Simulation summary

Compound; Symmetry; System; Method; Remark; Result; experimental value
M'-lutetium tantalate; P2/c, No. 13; -; LAK; -; hole effective mass (harmonic mean over directions) 2.260 m_0; -
Mg2H2GeO5; Imm2; +4.5% shear strain between [010] and [001]; PBEsol; doubtful: the cell may not be fully relaxed; "hole effective mass (harmonic mean over directions) 5.744 m_0; strain energy per atom 0.962 meV per atom"; -
Ru2LaKO6; P4/mmm, No. 123; -2% isotropic strain within the (100) plane; PBEsol; -; "DOS within ~0.2 eV of E_F 0.576 states/eV per atom; strain energy per atom 12.33 meV per atom; mean in-plane stress (negative in compression) -8.880 GPa"; -
SrSnO3 (strontium stannate); R-3, No. 148; same cell size and shape as CdSnO3; PBE0@PBE; -; theoretical VBM–CBM gap 5.74 eV; unstrained SrSnO3 (Pnma): band gap 3.9 eV (powder, 295 K, UV-Vis-NIR reflectance)
AlGa5P2As4; R3, No. 146; under 6 GPa pressure; PBEsol+D3; -; hole effective mass (harmonic mean over directions) 0.228 m_0; -
AlGa4YN6; P3m1, No. 156; -; PBE; -; effective mass of electrons 0.19 m_0; -
CrTiCN; P4/mmm; -; LDA; not the ground state; "DOS within ~0.2 eV of E_F 0.775 states/eV per atom; ⟨v_F⟩ 3.059 10⁵ m/s; spin polarisation near the Fermi level 44.25 %; max. atomic spin moment m_s 1.460 Bohr magnetons"; -
Sn2TiZrS8; -; two-dimensional crystal, biaxially strained in plane by -1.5%; LDA; -; theoretical VBM–CBM gap 0.00 eV; -